Calculated properties

Calculations on the (101) face of ScTiAg4 in #123 (12.8-Å-thick slab) with hybrid DFT (HSE06) yield a theoretical band gap of 0.00 eV.
Calculations on the (10-10) face of In3PAs2 in #164 (13.7-Å-thick slab) with HISS yield a theoretical band gap of 0.00 eV. Experiment gives bulk In3PAs2 (alloy, F-43m) a band gap of 0.7 eV (0 K, transmission edge and photoluminescence).
With hybrid DFT (HSE06), we obtain for YScPd2 in #123 a theoretical band gap of 0.00 eV.
Calculations on the (001) face of FePt2 in #139 (5.7-Å-thick slab) with LDA+SOC yield a theoretical band gap of 0.00 eV.
With DFT-PBEsol, we obtain for Pt2Co3NiCu2Ru8 in #107 a theoretical band gap of 0.00 eV.
Calculations on the (010) surface of Nb3AsP2 in Fdd2 (3.6 Å film) with BEEF-vdW yield a theoretical band gap of 0.00 eV.
With DFT (LDA), we obtain for the (010) face of Cu2CdGeS3Se in #8 (7.8-Å-thick slab) a theoretical band gap of 1.15 eV.
Calculations on the (100) face of MnFe7 in #139 (3.9-Å-thick slab) with HISS yield a theoretical band gap of 0.00 eV.